Simulation summary

Within r2SCAN meta-GGA, HfZrTiIn (P4/nmm, No. 129) is found to have a calculated E_g of 0.00 eV.

Within HSE06 hybrid DFT, K3Re2NCl10 (I4/mmm, No. 139) is found to have a calculated E_g of 2.06 eV.

Within HSE06 hybrid DFT, K4CeY3Se8 (R-3m, No. 166) is found to have a calculated E_g of 2.79 eV.

Within HSE06 hybrid DFT, K3UV2Se6 (C2/m, No. 12) is found to have a calculated E_g of 1.34 eV.

Within HSE06 hybrid DFT, Rb2PaUTe4 (P2/m) is found to have a calculated E_g of 0.00 eV.

Within HSE06 hybrid DFT, Ag3SbTe4 (Pmn21) is found to have a calculated E_g of 0.22 eV.

Within HSE06 hybrid DFT, dilithium tartrate (P21/c, No. 14) is found to have a calculated E_g of 5.71 eV.

C18H20N2O14S2 (P-1, No. 2) was studied in HSE06 hybrid DFT, where its calculated E_g equals 2.34 eV.

Nd3FeGaS7 (P63, No. 173) was studied in HSE06 hybrid DFT (remark: 4f levels left out), where its calculated E_g equals 2.53 eV.

CdZn7Se8 (F-43m, No. 216) was studied in HSE06 hybrid DFT, where its calculated E_g equals 2.22 eV.

Tl2Y2US6 (C2/m, No. 12) was studied in HSE06 hybrid DFT, where its calculated E_g equals 2.53 eV.

C28H20CuN6O8S2 (P-1, No. 2) was studied in HSE06 hybrid DFT, where its calculated E_g equals 2.55 eV.

SrZn2Sb2 (P-3m1) was studied in HSE06 hybrid DFT, where its calculated E_g equals 0.38 eV. Measurements on SrZn2Sb2 (P-3m1) find a band gap of 0.27 eV (polycrystal, thermal gap from the Seebeck maximum).

Within HSE06 hybrid DFT, C12H16FNO4 (P-1, No. 2) is found to have a calculated E_g of 4.71 eV.

La11Ni4Ge6 (C2/m, No. 12) was studied in r2SCAN meta-GGA, where its calculated E_g equals 0.00 eV.

Pt4AuZn (P4/mmm, No. 123) was studied in r2SCAN meta-GGA, where its calculated E_g equals 0.00 eV.